Computed values

Crystal, Symmetry, System, lab value, Functional, Remark, E_f [eV/atom]
Ta₂NbMo₆, "C2/m, #12", -, -, r2SCAN, -, -0.1
Zr₂Ir₂Cu, "C2/c, #15", -, -, r2SCAN+rVV10, doubtful: it includes the strain energy of another functional's geometry, -0.6
MgGa₂SnN₄, "Pmm2, #25", -, -, PET-OMAD-S (machine-learned potential), -, -0.5
Sr₃CaO, "Pm-3m, #221", -, -, r2SCAN, -, -1.0
CoNi5Al, I4mm, -, -, PBEsol, -, -0.1
Zr₃GaN, "Cmcm, #63", -, -, r2SCAN, -, -1.2
Nb₂Pt₃, "I4/mmm, #139", -, -, PET-OMAD-S (machine-learned potential), -, -0.6
SrRuAl₂, "Cmcm, #63", -, -, MACE-MPA-0 (machine-learned potential), -, -0.4
A15 Nb₃Te, -, -, -, PBEsol, -, -0.2
WMo₂Ge₂Si₄, "C2/m, #12", -, -, PBEsol, -, -0.4
ScRh₂Ga, "Cmcm, #63", -, -, r2SCAN, doubtful: it includes the strain energy of another functional's geometry, -0.8
HgGeSe, "P3m1, #156", -, -, r2SCAN+rVV10, -, -0.1
Mg₄Nb₂O₉, "P321, #150", "P321 chemical order, 50% hetero-pairs", "Mg4Nb2O9 (P-3c1): formation enthalpy -4424 kJ/mol (powder, DSC heat of reaction of MgO with Nb2O5)", MACE-MPA-0 (machine-learned potential), -, -2.7
W5MoNi2, P-4m2, -, -, HSE06, -, 0.2
MnNi₆Sn, "P4/mmm, #123", -, -, PBEsol, -, -0.1
Mg5ZnS4Te2, P3m1, -, -, HSE06, -, -1.2
Y₂Pt₄ZnGa₃, "P-4m2, #115", -, -, mBEEF, -, -1.1
ordered Al₀.₅In₀.₅Se, "R3m, #160", -, -, vdW-DF, doubtful: it includes the strain energy of another functional's geometry, -0.7
Ga5As4Sb, R-3m, -, -, MS-B86bl, doubtful: it includes the strain energy of another functional's geometry, 0.0
Mn₄NbGa₃, "I4/mmm, #139", -, -, PBEsol, -, -0.2
wurtzite-stannite Ag₂HgSnSe₄, -, -, -, SOGGA, -, -0.2
ScBiSe₃, "P2₁/m, #11", -, -, SevenNet-l3i5 (machine-learned potential), -, -1.0
Zn5SeTe4, I-4m2, -, -, LDA, doubtful: it includes the strain energy of another functional's geometry, -0.4
Hf2Ni3Si4, P-3m1, -, -, HSE06, doubtful: it includes the strain energy of another functional's geometry, -0.4